DFT results

r²SCAN predicts that A15 trivanadium silicide (at a pressure of 8 GPa) (remark: doubtful) has a softest optical mode frequency at q = 0 (negative if unstable) of 95.12 cm⁻¹.
PBEsol predicts that CsCl-type CsBr [Pm-3m] (+1.2% biaxial strain in the (110) plane) has a strain energy of 0.921 meV per atom and an average in-plane normal stress (+ tensile, − compressive) of 0.339 GPa.
PBEsol gives cubic lithium iodide a cell volume per atom of 25.7 A^3/atom. Experimentally, it has a volume of 27.00 Å³/atom (diffraction).
PBE+D3(BJ) predicts that ordered WSe1.25Te0.75 [P3m1] (under biaxial strain of +0.75% in the (0001) plane) has a relative change in the (0001) interplanar spacing of -0.307 %.
mBJ gives Al3Ga3As5Sb [Cm] ((001)-plane biaxial strain: +2%, cell clamped out of plane) an orientationally averaged effective hole mass (harmonic average) of 0.231 m_e.
PBEsol gives AlTaO4 [Cmmm] a softest optical mode frequency at q = 0 (negative if unstable) of 107.8 cm⁻¹.
r²SCAN predicts that Sn2Si2CGe3 [R3m] (at a pressure of 2 GPa) has an electronic DOS in a window of about ±0.2 eV centered on the Fermi energy of 0.168 states/eV per atom.
PW91 predicts that SnIn5 [R32] has a cell volume per atom of 27.7 A^3/atom.
PBE+D3 predicts that Cu2Pb [I4/mmm] has a calculated bandgap energy of 0.00 eV.
r²SCAN gives SiGe5N8 [Pm] a cell volume per atom of 12.0 A^3/atom.
LDA gives Cd2PI [P3m1] (under biaxial strain of -1.6% in the (0001) plane) a strain energy of 5.254 meV per atom and an average in-plane normal stress (+ tensile, − compressive) of -1.791 GPa.
PET-OMat-S (machine-learned potential) predicts that vacancy-ordered double perovskite rubidium hexachlorotellurate [Fm-3m] has a cell volume per atom of 32.7 A^3/atom. Experimentally, Rb2TeCl6 (Fm-3m) has a volume of 29.66 Å³/atom (diffraction).
r²SCAN predicts that TaAl3 [I4/mmm] (on the lattice of VAl3) has an electronic DOS in a window of about ±0.2 eV centered on the Fermi energy of 0.117 states/eV per atom, an arithmetic mean of the Voigt and Reuss shear moduli of 144.2 GPa, an E_Hill of 347.0 GPa, a C11 of 343.6 GPa, a C12 of 146.2 GPa and a C13 of 96.81 GPa.
LDA predicts that CuCaO2 [Cmcm] (at the lattice parameters of SrCuO2) has a calculated bandgap energy of 0.00 eV. Experiment gives unstrained CuCaO2 (P4/mmm) a band gap of 1.5 eV.
PBE+D3(BJ) predicts that Al2SeS [Pmn21] (remark: doubtful: it includes the strain energy of another functional's geometry) has a formation energy of -0.71 eV per atom.
PBE+D3(BJ) gives lithium fluoride [Fm-3m] a cell volume per atom of 8.1 A^3/atom. Experiment gives it a volume of 8.17 Å³/atom (diffraction).
r²SCAN predicts that Pd3Au3Sn2 [Pmm2] (at 12 GPa) has a first-shell Au bond distance (max.) of 2.948 Å and a volumetric strain of -6.733 %.
LDA predicts that TiZr2S6 [P-3m1] has an electronic DOS in a window of about ±0.2 eV centered on the Fermi energy of 0.383 states/eV per atom.
PBEsol gives Hg2AsBr [P3m1] (remark: doubtful: it includes the strain energy of another functional's geometry) a formation energy of -0.07 eV per atom.
PW91 gives cubic VPbO3 (remark: doubtful) a spin polarization near E_F of 59.56 % and a maximum local spin moment of 1.033 Bohr magnetons.
LDA predicts that AgTmGe [P-62m] has an electronic DOS in a window of about ±0.2 eV centered on the Fermi energy of 3.932 states/eV per atom, a spin polarization near E_F of -88.78 % and a maximum local spin moment of 1.377 Bohr magnetons. Experiment gives AgTmGe (P-62m) an ordered moment of 6.3 μB (hexagonal distorted kagome, single crystal, for Tm, 2 K, single-crystal neutron diffraction refinement).
PBEsol predicts that Hf3TiAl2C2 [P3m1] has a formation energy of -0.71 eV per atom.
rev-vdW-DF2 gives Sn5CdMg2Se8 [Pm] ((001)-plane biaxial strain: +2.4%, cell clamped out of plane) a calculated minimum direct energy gap of 0.797 eV.
PBEsol gives CaNa2OF2 [P4/mmm] a softest optical mode frequency at q = 0 (negative if unstable) of 107.2 cm⁻¹, an average high-frequency dielectric constant of 2.309, a directionally averaged long-wavelength refractive index of 1.519 and a linear birefringence (e-ray index minus o-ray index) of 0.054.